First-principles data

Compound, Symmetry, Functional, Result, observed
Ca2FeTeO6, P-1, r2SCAN+U, single-crystal elastic constant C44 60.5 GPa; single-crystal elastic constant C55 52.4 GPa; single-crystal elastic constant C66 57.9 GPa; single-crystal elastic constant C14 -6.1 GPa; single-crystal elastic constant C15 25.5 GPa; single-crystal elastic constant C16 -3.5 GPa, -
Rb2ThMo3O12, C2/c, r2SCAN meta-GGA, single-crystal elastic constant C46 -2.0 GPa, -
Cu6FeGeSe8, F-43m, r2SCAN meta-GGA, single-crystal elastic constant C11 86.1 GPa; single-crystal elastic constant C12 64.4 GPa; single-crystal elastic constant C44 25.5 GPa, -
Na4TeO5, P-1, r2SCAN meta-GGA, single-crystal elastic constant C45 9.4 GPa; single-crystal elastic constant C46 -1.7 GPa; single-crystal elastic constant C56 -1.6 GPa, -
SrMnRuAs2, I-4m2, r2SCAN meta-GGA, single-crystal elastic constant C11 136 GPa; single-crystal elastic constant C12 47.2 GPa; single-crystal elastic constant C13 56.0 GPa; single-crystal elastic constant C33 85.8 GPa; single-crystal elastic constant C44 31.0 GPa; single-crystal elastic constant C66 47.7 GPa, -
MnCoSi2, P2_1, r2SCAN meta-GGA, single-crystal elastic constant C46 15.8 GPa, -
Sr2PtZn2, C2/m, r2SCAN meta-GGA, single-crystal elastic constant C44 19.3 GPa; single-crystal elastic constant C55 17.4 GPa; single-crystal elastic constant C66 16.7 GPa; single-crystal elastic constant C15 -2.0 GPa; single-crystal elastic constant C25 6.1 GPa; single-crystal elastic constant C35 -3.3 GPa, -
HfCoZn3, P2_1/m, r2SCAN meta-GGA, single-crystal elastic constant C11 201 GPa; single-crystal elastic constant C12 71.2 GPa; single-crystal elastic constant C13 84.0 GPa; single-crystal elastic constant C22 228 GPa; single-crystal elastic constant C23 67.3 GPa; single-crystal elastic constant C33 212 GPa, -
AcIrH4, C2/c, r2SCAN meta-GGA, single-crystal elastic constant C46 -3.4 GPa, -
ceria (CeO2), -, r2SCAN meta-GGA, single-crystal elastic constant C11 364 GPa; single-crystal elastic constant C12 106 GPa; single-crystal elastic constant C44 55.2 GPa, "C11 = 403 GPa (fluorite, single crystal, 298 K), C12 = 105 GPa (fluorite, single crystal, 298 K), C44 = 60 GPa (Brillouin scattering)"
Y2AlGe2, Immm, r2SCAN meta-GGA, single-crystal elastic constant C44 49.0 GPa; single-crystal elastic constant C55 77.2 GPa; single-crystal elastic constant C66 55.6 GPa, -
NpB2O6, C2, r2SCAN+rVV10, single-crystal elastic constant C46 31.2 GPa, -
Ca3Co(SeO3)4, I4_1/a, r2SCAN+U, single-crystal elastic constant C16 -2.4 GPa, -
LaY2Pd4Ga2, C2/m, r2SCAN meta-GGA, single-crystal elastic constant C11 119 GPa; single-crystal elastic constant C12 78.9 GPa; single-crystal elastic constant C13 76.1 GPa; single-crystal elastic constant C22 154 GPa; single-crystal elastic constant C23 84.4 GPa; single-crystal elastic constant C33 124 GPa, -
NaZn(OH)3·3H2O, P-1, r2SCAN+rVV10, single-crystal elastic constant C44 10.6 GPa; single-crystal elastic constant C55 8.2 GPa; single-crystal elastic constant C66 11.2 GPa; single-crystal elastic constant C14 0.9 GPa; single-crystal elastic constant C15 0.4 GPa; single-crystal elastic constant C16 -2.6 GPa, -
Sc2PtSi2, P4/mbm, r2SCAN meta-GGA, single-crystal elastic constant C11 259 GPa; single-crystal elastic constant C12 114 GPa; single-crystal elastic constant C13 79.1 GPa; single-crystal elastic constant C33 221 GPa; single-crystal elastic constant C44 95.6 GPa; single-crystal elastic constant C66 108 GPa, -
TaWMo2, Fm-3m, r2SCAN meta-GGA, single-crystal elastic constant C11 480 GPa; single-crystal elastic constant C12 165 GPa; single-crystal elastic constant C44 98.7 GPa, -
Ti8C3N2, C2/m, r2SCAN meta-GGA, single-crystal elastic constant C46 -3.9 GPa, -
C2H7BaO8P, P21/c, r2SCAN+rVV10, single-crystal elastic constant C11 31.5 GPa; single-crystal elastic constant C12 27.3 GPa; single-crystal elastic constant C13 23.9 GPa; single-crystal elastic constant C22 57.5 GPa; single-crystal elastic constant C23 35.0 GPa; single-crystal elastic constant C33 85.3 GPa, -
FeTe6O13, P-1, r2SCAN+U, single-crystal elastic constant C11 75.5 GPa; single-crystal elastic constant C12 33.4 GPa; single-crystal elastic constant C13 29.4 GPa; single-crystal elastic constant C22 81.9 GPa; single-crystal elastic constant C23 23.3 GPa; single-crystal elastic constant C33 86.2 GPa, -
Sr3Al2Bi4, C2/c, r2SCAN+rVV10, single-crystal elastic constant C11 68.0 GPa; single-crystal elastic constant C12 18.1 GPa; single-crystal elastic constant C13 23.5 GPa; single-crystal elastic constant C22 82.6 GPa; single-crystal elastic constant C23 17.2 GPa; single-crystal elastic constant C33 52.5 GPa, -
CoGa2Al, Cmcm, r2SCAN meta-GGA, single-crystal elastic constant C11 121 GPa; single-crystal elastic constant C12 93.8 GPa; single-crystal elastic constant C13 97.8 GPa; single-crystal elastic constant C22 264 GPa; single-crystal elastic constant C23 81.7 GPa; single-crystal elastic constant C33 184 GPa, -
Na2Yb2B2TeO10, P2_1/c, r2SCAN meta-GGA, single-crystal elastic constant C46 3.9 GPa, -
FeCo3, Immm, r2SCAN meta-GGA, single-crystal elastic constant C44 68.4 GPa; single-crystal elastic constant C55 155 GPa; single-crystal elastic constant C66 154 GPa, -